Q: What does GFN1-xTB (tight binding) give for Si₅GeN₈ in Pm, monoclinic (biaxially strained by +3% in the (001) plane, cell otherwise fixed)?
A: The average electron effective mass is 0.97 m_e.

Task: estimate the r2SCAN+D3(BJ) result for Nb2WMoSe8 in Pmm2 (-1% biaxial strain in the (010) plane).
Answer: a-axis length 3.344 Å, lattice parameter b 12.91 Å, c-axis length 5.794 Å, crystal density 7.288 g/cm^3, mean NN distance 2.538 Å and shortest Se–X distance (X in the first shell) 2.520 Å

Q: What does PW91 give for Al₂PAs in R3m, rhombohedral?
A: The reciprocal of the direction-averaged inverse hole effective mass is 0.278 m_e.

Q: What does MACE-MPA-0 (machine-learned potential) give for CdHgS₂ (cadmium mercury sulfide) in P-4m2, tetragonal (ε_biax = -2.25% in the (001) plane)?
A: The strain-induced change in total energy is 3.231 meV per atom and the mean biaxial stress (tension positive) is -0.867 GPa.

Q: What does PBE give for Li₂ZrWO₆ (lithium zirconium tungsten oxide) in R3, rhombohedral?
A: The crystal density is 5.780 g/cm^3, the mean NN distance is 1.968 Å, the a-axis length is 5.224 Å, the c-axis length is 14.03 Å and the mean distance d_avg of the 6 nearest atoms from the Zr site is 2.116 Å.

Q: What does LDA give for rock-salt NaF in Fm-3m, cubic (under 9 GPa)?
A: The volume per atom is 10.3 Å^3/atom.
In experiments on NaF (Fm-3m) at ambient pressure, the volume is 12.49 Å³/atom (341 K, diffraction).

Task: estimate the PBEsol result for double perovskite Ba₂ScNbO₆ (ε_biax = +1.6% in the (001) plane).
Answer: min. optical phonon freq. at Γ (imag. as negative) 76.31 cm-1, average high-frequency dielectric constant 5.247, orientationally averaged refractive index in the long-wavelength limit 2.291 and Δn (ne − no) 0.014

Q: What does PBE give for YSc₂In₂N₅ (yttrium scandium indium nitride) in Imm2, orthorhombic (-1% strain applied along the [100] axis)?
A: The longest In bond length in the first coordination shell is 2.430 Å and the mean lateral strain ε_lat is 0.228 %.

Q: What does LDA give for BaSrZr₂O₆ (barium strontium zirconium oxide) in P4/mmm, tetragonal (ε_biax = +1.2% in the (001) plane)?
A: The calculated Eg is 2.98 eV.

Q: What does GW (G₀W₀@PBE) give for Cs₄Br₃Cl in Im-3m, cubic?
A: The calculated Eg is 7.07 eV.

Task: estimate the PET-OMat-S (machine-learned potential) result for 8H-SiC in P63mc (+1.5% biaxial strain in the (10-10) plane).
Answer: strain-induced change in total energy 7.443 meV per atom and mean biaxial stress (tension positive) 7.424 GPa

Q: What does WC give for the Ta-Al compound TaAl₅ in P6₃22, hexagonal?
A: The ΔEf is -0.17 eV/atom.

Task: estimate the PBE result for Co4Pt2TiNiAl8 in Imm2 (+3% biaxial strain in the (001) plane, other dimensions held).
Answer: mean NN distance 2.539 Å, shortest Ni–X distance (X in the first shell) 2.454 Å and longest Ni bond length in the first coordination shell 2.874 Å

Task: estimate the PBE result for Hf₃Zr₂TiN₆ (hafnium zirconium titanium nitride) in C2/m, monoclinic.
Answer: DOS within ~0.4 eV of EF 0.340 states/eV per atom

Q: What does r2SCAN+D3(BJ) give for Sn₂Pt₂S₇Se in Cm, monoclinic (+1.5% strain applied along the [100] axis)?
A: The volume per atom is 21.9 Å^3/atom.

Task: estimate the LDA result for PbCdF₄ (lead cadmium fluoride) in P4/mmm, tetragonal.
Answer: ΔEf -2.37 eV/atom

Q: What does PBEsol give for Mg₂Zn₃O₅ (magnesium zinc oxide) in Imm2, orthorhombic?
A: The ΔEf is -1.97 eV/atom.

Task: estimate the LDA result for Ge₄SSe₇ in C2, monoclinic.
Answer: ΔEf -0.23 eV/atom

Task: estimate the PBEsol result for CaH₁₂O₆Br₂ in P321, trigonal (-0.5% strain applied along the [0001] axis).
Answer: volume per atom 10.3 Å^3/atom
Experimentally, unstrained CaH12O6Br2 (P321) has a volume of 11.04 Å³/atom (diffraction).

Q: What does LDA give for HfCd in P4/nmm (on the lattice of TiCd)?
A: The DOS within ~0.2 eV of EF is 0.483 states/eV per atom and the average electron speed at the Fermi level is 5.268 10⁵ m/s.

Q: What does GW (G₀W₀@PBE) give for MgZn₃O₄ (magnesium zinc oxide) in Pm, monoclinic (under 4 GPa)?
A: The calculated minimum direct band gap is 2.557 eV.
Experimentally, MgZn3O4 (alloy, P63mc) has a band gap of 3.83 eV (film, optical absorption).

Task: estimate the PET-OMat-S (machine-learned potential) result for B2 ZnEr in Pm-3m.
Answer: volume per atom 22.1 Å^3/atom

Task: estimate the PBEsol result for the Ni-Pd compound NiPd in R-3m, rhombohedral.
Answer: DOS within ~0.2 eV of EF 1.596 states/eV per atom, average electron speed at the Fermi level 2.939 10⁵ m/s, spin polarisation in the vicinity of the Fermi level -76.06 %, largest on-site spin moment 0.797 Bohr magnetons, Drude plasma energy ħω_p averaged over directions 6.769 eV and ab-plane unscreened plasma frequency 6.756 eV

Q: What does MACE-MPA-0 (machine-learned potential) give for HfZr₃Si₄Se₄ in I4mm, tetragonal (remark: doubtful: it relaxed to a cell whose proportions differ from the given one's by over 8%)?
A: The bulk modulus B0 is 97 GPa.

Q: What does PBEsol give for Ba2FeMoO6 in P4/mmm?
A: The calculated Eg is 0.00 eV.

Task: estimate the PET-MAD-S 1.6 (machine-learned potential) result for In₄AlN₂As₃ in C2, monoclinic.
Answer: ΔEf -0.30 eV/atom

Q: What does PBE+D3(BJ) give for NbW3S2Se6 in Cm?
A: The ΔEf is -0.72 eV/atom.

Q: What does MACE-MPA-0 (machine-learned potential) give for the Ag-Ni-Sn compound Ag₂NiSn in F-43m, cubic?
A: The bulk modulus B0 is 99 GPa.

Q: What does r²SCAN give for Sc₃NTe₃ in P-62m, hexagonal?
A: The DOS within ~0.2 eV of EF is 0.048 states/eV per atom.

Task: estimate the LDA result for KLaZr₂O₆ (potassium lanthanum zirconium oxide) in I-42m, tetragonal (under 1.5 GPa).
Answer: a-axis length 5.639 Å, c-axis length 8.315 Å, crystal density 5.733 g/cm^3, mean NN distance 2.167 Å, shortest La–X distance (X in the first shell) 2.399 Å and longest La bond length in the first coordination shell 2.399 Å

Q: What does SCAN give for Mn₆AlBSb in P-6, hexagonal (spin-paired calculation) (remark: doubtful: it includes the strain energy of another functional's geometry)?
A: The ΔE vs. FM start is 616.6 meV per Mn atom.

Q: What does PBE+D3(BJ) give for LiH4BiO4 in P2/m?
A: The mean distance d_avg of the 2 nearest atoms from the Li site is 2.112 Å.